First-principles data

Formula  Symmetry  Case  Method  Remark  Volume per atom [Å3/atom]  measured
Na₂CdGeSe₃Te  Cm  -  SOGGA  -  27.3  -
Co₄Pd  R3̄m  ISPIN = 1  GGA-PBEsol  -  10.9  -
WRuIr₂O₈  Cmm2  uniaxial strain ∥ [100]: +2%  GGA-PBEsol  -  10.9  -
Cr₂SbTe₆  P3̄1m  -  SevenNet-l3i5 (machine-learned potential)  doubtful: it relaxed to a cell whose proportions differ from the given one's by over 8%  29.0  -
Nb₂V₃Pt  Cmmm  -  r²SCAN  -  15.1  -
VSn₄S₁₀  P3̄m1  -  r2SCAN+D3(BJ)  -  21.9  -
Ti₂Fe₇  Fmmm  -  EAM (force field)  -  12.9  -
Ga₃AlAs₃Sb  R3m  ε_biax = +1.2% in the (0001) plane  GFN1-xTB (tight binding)  -  25.0  -
Cd₄As₃P₅  P1  -  GGA-PBEsol  -  24.3  -
HfTaC2  R-3m  -  rev-vdW-DF2  -  11.6  -
MoTi₄N₅  I4/mmm  -  SevenNet-0 (machine-learned potential)  -  9.7  -
W₃Co₂Cu₃  P6̄2m  -  MACE-MPA-0 (machine-learned potential)  -  13.3  -
Cr₃Ir₄  I4/mmm  -  PET-OMat-S (machine-learned potential)  -  13.4  -
NbMo₂CrN₄  P3m1  P3m1-ordered, unlike-pair fraction 9%  SevenNet-0 (machine-learned potential)  -  10.2  -
MgIn2S4  I422  at 4 GPa  TM  -  20.6  MgIn2S4 (Fd-3m) at ambient pressure: volume = 21.80 Å³/atom (diffraction)
Ca₂ScNbO₆  P4/mmm  -  GGA-PBEsol  -  12.8  -